DFT results

crystal  symmetry  functional  volume [Å³ per atom]  measured
KLiSiF$_{6}$  P6$_{3}$mc, hexagonal  DFT-r2SCAN  12.8  -
YAuTe2  C2/m  r2SCAN+rVV10  32.5  -
PrCo2Ga5  Immm  DFT-r2SCAN  16.6  -
Ba$_{2}$YBiO$_{6}$  R$\bar{3}$, rhombohedral  DFT-r2SCAN  15.9  Ba2YBiO6 (Fm-3m): volume = 15.73 Å³/atom (diffraction)
Er$_{4}$Cu(C$_{2}$O$_{4}$)$_{2}$(HPO$_{3}$)$_{4}$(OH)·7H$_{2}$O  P1, triclinic  DFT-r2SCAN  10.3  -
Na$_{2}$SiTeO$_{6}$  P$\bar{1}$, triclinic  DFT-r2SCAN  11.4  -
LaBN$_{2}$  R$\bar{3}$m, rhombohedral  r2SCAN+rVV10  16.7  LaBN2 (P-1): volume = 12.64 Å³/atom (diffraction)
HfAsSe  P4/nmm, tetragonal  r2SCAN+rVV10  19.3  -
Mg$_{2}$Ni$_{2}$GeSi  P4/nmm, tetragonal  DFT-r2SCAN  15.2  -
BaIr2Sn2  I4/mmm  DFT-r2SCAN  24.0  -
LaAsSe  P4/nmm  r2SCAN+rVV10  25.1  -
La3ScO6  Ia-3  DFT-r2SCAN  16.6  -
WS$_{3}$  P2$_{1}$/m, monoclinic  r2SCAN+rVV10  19.7  -
LuIrSi$_{3}$  I4mm, tetragonal  DFT-r2SCAN  16.6  -
Cs$_{2}$Li$_{3}$YO$_{4}$  Ibam, orthorhombic  DFT-PBE  17.4  -
rock-salt YP  Fm-3m  r2SCAN+rVV10  22.7  volume = 22.69 Å³/atom (diffraction)
LaPdP  P6$_{3}$/mmc, hexagonal  DFT-r2SCAN  21.1  -
LaRuGa  Pnma, orthorhombic  DFT-r2SCAN  20.5  -
Mo$_{8}$B$_{4}$H  P$\bar{4}$2m, tetragonal  DFT-r2SCAN  11.4  -
Li$_{2}$VO$_{2}$  P$\bar{3}$m1, trigonal  DFT-r2SCAN  8.6  -
Hf2PdBi2  I4/mmm  DFT-r2SCAN  24.9  -
Ti$_{8}$C$_{5}$  R$\bar{3}$m, rhombohedral  DFT-r2SCAN  12.4  -
Li$_{3}$Bi$_{5}$I$_{12}$  R3, rhombohedral  DFT-r2SCAN  42.0  -
Ag$_{2}$ZnSiO$_{4}$  I$\bar{4}$, tetragonal  r2SCAN+rVV10  12.7  Ag2ZnSiO4 (Pc): volume = 12.98 Å³/atom (diffraction)